Q: What does LDA give for α-NaFeO2-type SrHfN₂ [R-3m, rhombohedral] (remark: doubtful: the gap is so narrow that the bands may be crossed or inverted)?
A: The calculated smallest direct gap is 0.626 eV.

Q: What does LDA give for HfPtSSe₃ [P3m1, trigonal]?
A: The density of states within about 0.2 eV of the Fermi level is 0.130 states/eV per atom.

Task: estimate the PET-OMAD-S (machine-learned potential) result for MgHfAs₂ [R-3m, rhombohedral].
Answer: formation energy -0.80 eV/atom

Q: What does GGA-PBEsol give for Ni2AsBi [P-6m2] (-1.5% biaxial strain in the (0001) plane)?
A: The volume is 16.3 Å³/atom.

Q: What does PET-OMat-S (machine-learned potential) give for W₃Mo₅ [Cmm2, orthorhombic] (+2.4% uniaxial strain parallel to [100])?
A: The energy relative to the unstrained cell is 10.14 meV/atom and the uniaxial stress, positive in tension is 8.388 GPa.

Task: estimate the rSCAN result for manganese phosphorus trisulfide [C2/m, monoclinic].
Answer: calculated band gap 1.91 eV
In the lab, it shows a band gap of 3.0 eV.

Q: What does revPBE give for Na2TiWO6 [R3]?
A: The calculated smallest direct gap is 2.302 eV.

Q: What does EAM (force field) give for AgCu₂Al₂ [R3m, rhombohedral]?
A: The lowest optical phonon at the zone centre (negative if imaginary) is 53.01 cm⁻¹.